DFT results

Co$_{7}$O$_{12}$ (R3) by r2SCAN+rVV10 → calculated E$_{g}$ (direct) 0.08 eV
CsAgO (I4/mmm) by DFT-HSE06 → calculated E$_{g}$ (direct) 2.75 eV
TlCuTe$_{4}$ (P2$_{1}$2$_{1}$2$_{1}$) by DFT-HSE06 → calculated E$_{g}$ (direct) 0.68 eV
Pb2VF6 (Fm-3m) by DFT-HSE06 → calculated E$_{g}$ (direct) 0.08 eV
vacancy-ordered double perovskite rubidium hexabromotellurate(IV) by DFT-HSE06 → calculated E$_{g}$ (direct) 2.76 eV
NbTeBr2Cl (P2/c) by DFT-HSE06 → calculated E$_{g}$ (direct) 1.76 eV
CsSr$_{2}$InCl$_{6}$ (R3) by DFT-HSE06 → calculated E$_{g}$ (direct) 4.75 eV
Ca2AsI (R-3m) by DFT-HSE06 → calculated E$_{g}$ (direct) 2.56 eV
SrPdCl$_{4}$ (I4/mcm) by DFT-HSE06 → calculated E$_{g}$ (direct) 2.60 eV
K$_{3}$Au$_{3}$Bi$_{2}$ (P6$_{3}$mc) by DFT-HSE06 → calculated E$_{g}$ (direct) 1.63 eV
Rb3NaBe4As4 (Cm) by r2SCAN+rVV10 → calculated E$_{g}$ (direct) 1.75 eV
Th3O4F4 (Cmmm) by PBE0 → calculated E$_{g}$ (direct) 6.36 eV, mass per unit volume 6.71 g cm⁻³
LiCaP (P63/mmc) by LAK → calculated E$_{g}$ (direct) 2.22 eV
YCuS2 (P21/c) by DFT-HSE06 → calculated E$_{g}$ (direct) 2.25 eV
tetradymite-type Bi$_{2}$Te$_{2}$Se by DFT-HSE06 → calculated E$_{g}$ (direct) 0.71 eV [observed: band gap = 0.3 eV (kawazulite, rhombohedral tetradymite-type, single crystal, 295 K, infrared reflectance with Kramers-Kronig analysis)]
α-gallium mononitride by DFT-r2SCAN → calculated E$_{g}$ (direct) 2.35 eV [observed: band gap = 3.5 eV (hexagonal, 0 K)]
Rb$_{2}$AgP (Cmcm) by DFT-HSE06 → calculated E$_{g}$ (direct) 1.81 eV, mass per unit volume 4.03 g cm⁻³, E$_{compound}$ − E$_{competing}$ phases -33 meV per atom
La2Ni2O5 (C2/c) by DFT-r2SCAN → calculated E$_{g}$ (direct) 1.29 eV
Tl$_{3}$InCl$_{6}$ (C2/m) by HSEsol → calculated E$_{g}$ (direct) 3.89 eV, mass per unit volume 5.13 g cm⁻³, E$_{compound}$ − E$_{competing}$ phases 19 meV per atom
mercuric tungstate (C2/c) by DFT-HSE06 → calculated E$_{g}$ (direct) 4.20 eV, mass per unit volume 8.86 g cm⁻³, E$_{compound}$ − E$_{competing}$ phases 9 meV per atom [observed: density = 9.212 g/cm³ (monoclinic)]
LiAlSi (F-43m) by DFT-r2SCAN → calculated E$_{g}$ (direct) 1.96 eV
ordered K$_{2.5}$Na$_{0.5}$P (Pmmn) by DFT-HSE06 → calculated E$_{g}$ (direct) 0.88 eV
dicesium selenide (Fm$\bar{3}$m) by DFT-HSE06 → calculated E$_{g}$ (direct) 3.29 eV
La$_{3}$CuSnS$_{7}$ (P6$_{3}$) by r2SCANh → calculated E$_{g}$ (direct) 2.85 eV, calculated energy gap including spin-orbit interaction 2.83 eV, mass per unit volume 4.83 g cm⁻³, E$_{compound}$ − E$_{competing}$ phases -43 meV per atom [observed: density = 4.922 g/cm³ (hexagonal, calculated from X-ray cell)]
TlCN (R3m) by DFT-HSE06 → calculated E$_{g}$ (direct) 5.04 eV
LiVMoO$_{6}$ (Ama2) by DFT-PBE → calculated E$_{g}$ (direct) 1.99 eV
CaNi$_{2}$AlO$_{6}$ (C2) by r2SCAN+rVV10 → calculated E$_{g}$ (direct) 0.55 eV
Cs$_{6}$AuSbPo (Imm2) by DFT-HSE06 → calculated E$_{g}$ (direct) 1.02 eV
Ba$_{2}$ScO$_{3}$I (P4/nmm) by r2SCAN+rVV10 → calculated E$_{g}$ (direct) 3.68 eV
SbBO$_{3}$ (R3c) by DFT-HSE06 → calculated E$_{g}$ (direct) 4.46 eV
CsGaCl4 (I-4) by DFT-HSE06 → calculated E$_{g}$ (direct) 6.05 eV
Mn2FeMoO6 (P1) by r2SCAN+U → calculated E$_{g}$ (direct) 1.12 eV